Calculated properties

Compound  Space group  Case  Theory  Remark  Cell volume per atom [A^3/atom]  observed
θ-tantalum mononitride  P-6m2, no. 187  ε_[0001] = +1.2%, uniaxial  DFT (r2SCAN)  -  11  unstrained TaN (P-6m2): volume 10.78 Å³/atom (diffraction)
antiperovskite Co3SnC  Pm-3m  +1.2% biaxial strain in the (001) plane  PET-OMat-S (machine-learned potential)  -  11  -
BaSrF4 (barium strontium fluoride)  P4/mmm, no. 123  (100) biaxial strain, ε = +2%  DFT (PBE)  -  19  -
alpha-tungsten(VI) oxide  P4/nmm, no. 129  (100) biaxial strain, ε = -0.5%  MACE-MPA-0 (machine-learned potential)  -  14  unstrained WO3 (P4/nmm): volume 13.83 Å³/atom (diffraction)
TaTi2RuO8  Pmmm  -  DFT (r2SCAN)  -  11  -
W-Ru-Ir-Co compound WRuIrCo  Pmmm, no. 47  ε_[100] = -1.5%, uniaxial  optB88-vdW  -  14  -
GaAlP2 (gallium aluminum phosphide)  R3m, no. 160  -  DFT (PBE)  -  21  -
Ag2S  Cmcm  -1.6% biaxial strain in the (001) plane  PW91  doubtful: it relaxed to a cell whose proportions differ from the given one's by over 8%  22  unstrained Ag2S (P21/c): volume 17.97 Å³/atom (diffraction)
CuBiTe2 (copper bismuth telluride)  R3m, no. 160  -  DFT (PBEsol)  -  31  -
SSe5Sn5Zn  Pm, no. 6  -  DFT (PBE)  -  29  -
PdPt2NiSi4 (palladium platinum nickel silicide)  Pm, no. 6  at 8 gigapascals  DFT (LDA)  -  13  -
MgHfSi (magnesium hafnium silicide)  P63/mmc, no. 194  -  MACE-MPA-0 (machine-learned potential)  -  18  -
AlBNP  Cm, no. 8  -  PET-OMAD-S (machine-learned potential)  -  12  -
TaMo5N6 (tantalum molybdenum nitride)  C2/m, no. 12  ε_[010] = -1.2%, uniaxial  PET-MAD-S 1.6 (machine-learned potential)  -  10  -
HfTi3O8 (hafnium titanium oxide)  C222, no. 21  -  DFT (PBE)  -  12  -
thallium bismuth selenide  R-3m, no. 166  (0001) biaxial strain, ε = -1%  r²SCAN+rVV10  -  29  -